Volume: theory against experiment

La2O2Se (P-3m1): calculated: r2SCAN meta-GGA 20.81 Å³/atom; HSE06 hybrid DFT 20.58 Å³/atom; GGA-PBE 20.93 Å³/atom; GGA-PBEsol 20.11 Å³/atom; WC 20.2 Å³/atom | experiment: 20.44 Å³/atom (diffraction)
C4H5ON2Br (P-1): calculated: DFT-LDA 9.989 Å³/atom; PET-OMat-S+D3(BJ) (machine-learned potential) 10.86 Å³/atom; PET-MAD-S 1.6+D3(BJ) (machine-learned potential) 10.77 Å³/atom; r2SCAN+D3(BJ) 10.88 Å³/atom; rVV10 10.79 Å³/atom | experiment: 11.53 Å³/atom (293 K, diffraction)
Pr(NO3)3·6H2O (P-1): calculated: r2SCAN+rVV10 9.66 Å³/atom | experiment: 10.11 Å³/atom (100 K, diffraction)
Y2MoTe3O12 (Pnma): calculated: r2SCAN+rVV10 13.89 Å³/atom; HSE06+D3 13.63 Å³/atom; r2SCAN+D4 14 Å³/atom | experiment: 13.95 Å³/atom (298 K, diffraction)